{"formula": "WOBr4", "sg": "I4", "case": "under biaxial strain of -0.75% in the (001) plane", "xc": "r²SCAN+rVV10", "atomic volume [Å^3/atom]": 25.9}
{"formula": "W3Mo2Ru3", "sg": "Pm", "case": "at 5 GPa", "xc": "MACE-MPA-0 (machine-learned potential)", "atomic volume [Å^3/atom]": 14.9}
{"formula": "Cu2HgSnSe2Te2", "sg": "P1", "case": "P1 order with 67% unlike pairs", "xc": "GGA-PBEsol", "atomic volume [Å^3/atom]": 26.8}
{"formula": "Ge3Bi2Te6", "sg": "R3m", "xc": "rVV10", "atomic volume [Å^3/atom]": 32.4, "experiment": "volume 28.37 Å³/atom (diffraction)"}
{"formula": "InAl5PAs5", "sg": "Pmm2", "xc": "GFN1-xTB (tight binding)", "atomic volume [Å^3/atom]": 22.2}
{"formula": "CsRbV2N4", "sg": "F-43m", "case": "-3.6% biaxial strain in the (001) plane", "xc": "PET-OMat-S (machine-learned potential)", "atomic volume [Å^3/atom]": 17.8}
{"formula": "Ga3BN2As2", "sg": "Pm", "xc": "r²SCAN", "atomic volume [Å^3/atom]": 14.5}
{"formula": "CoPd2Zn", "sg": "P4mm", "xc": "GGA-PBEsol", "atomic volume [Å^3/atom]": 13.2}